Simulation summary

Formula & Symmetry & Case & Functional & Computed smallest direct gap [eV] & measured \\
\hline
CsTaN$_2$ & I-42d & - & DD-r2SCANH & 3.555 & CsTaN2 (Fd-3m): band gap = 2.2 eV (powder, diffuse reflectance) \\
Li$_7$TaO$_6$ & R3 & uniaxial [0001] strain of +2.4% & AM05 & 4.652 & - \\
RbCdYF$_6$ & P312 & - & LDA & 4.906 & - \\
Ba$_4$AsSe$_2$Br & P2/m & in the unit cell of Ba$_4$AsSe$_2$Cl & DSH & 1.499 & - \\